DFT results

Task: estimate the HSE result for zinc-blende CZr.
Answer: calculated E_g^dir 0.895 eV

Q: What does PET-OMat-S (machine-learned potential) give for tetragonal Fe2MnPd3 (P4/mmm)?
A: The volume is 14 Å^3/atom.

Q: What does SevenNet-0 (machine-learned potential) give for Sr2HfZrO6 (Fm-3m)?
A: The volume is 14 Å^3/atom.

Q: What does MACE-MPA-0 (machine-learned potential) give for CrAl2N3 (Pmmn) (remark: not the ground state)?
A: The shear modulus (VRH average) is 109.4 GPa and the Hill-averaged Young's modulus is 271.0 GPa.

Q: What does PW91 give for trigonal AgCu2Sb (P3m1)?
A: The volume is 18 Å^3/atom.

In the lab, unstrained ZnSe0.5Te0.5 (alloy, F-43m) shows a band gap of 2.12 eV.
Task: estimate the HSE06@PBE result for trigonal ordered ZnSe0.5Te0.5 (P3m1) (+0.75% (11-20) biaxial strain).
Answer: calculated E_g^dir 1.135 eV

Task: estimate the GGA-PBEsol result for FeB-type BMn (Pnma).
Answer: longest Mn bond length in the first coordination shell 2.196 Å

Experimentally, Cu2Se (Fm-3m) has a formation enthalpy of -55 kJ/mol, or -0.19 eV/atom (α cubic).
Task: estimate the r²SCAN result for cubic Cu2Se (Fm-3m).
Answer: heat of formation 0.0 eV atom⁻¹

In the lab, La2O4Pd (I4/mmm) shows a volume of 14.82 Å³/atom (diffraction).
Task: estimate the GGA-PBEsol result for Nd2CuO4-type La2O4Pd.
Answer: volume 15 Å^3/atom

In the lab, BN (F-43m) shows a volume of 5.91 Å³/atom (diffraction).
Q: What does r2SCAN+rVV10 give for BN (P-6m2)?
A: The volume is 9 Å^3/atom.

Task: estimate the PBEsol+D3 result for an isolated sheet of IPPbSr (remark: doubtful).
Answer: electron affinity 4.8 eV

Task: estimate the GGA-PBE result for Li2ZnSnSe4 (I-4) (+1% biaxial strain in the (001) plane).
Answer: electron effective mass m* 0.26 m₀

Q: What does GGA-PBE give for B11 TiAg (P4/nmm)?
A: The density of states within about 0.2 eV of the Fermi energy is 0.610 states/eV per atom.

Task: estimate the PET-MAD-S 1.6 (machine-learned potential) result for AlSb (uniaxial [110] strain of -2.4%).
Answer: strain energy 3.832 meV atom⁻¹ and uniaxial tensile stress (negative in compression) -1.753 GPa

Task: estimate the LDA (VWN) result for tetragonal AlGaGe2Mn2 (P4mm) (-2.4% (110) biaxial strain) (remark: doubtful: it includes the strain energy of another functional's geometry).
Answer: strain energy -5.174 meV atom⁻¹

Q: What does vdW-DF-cx give for antiperovskite Ca3OPb (Pm-3m)?
A: The compression modulus is 58 GPa.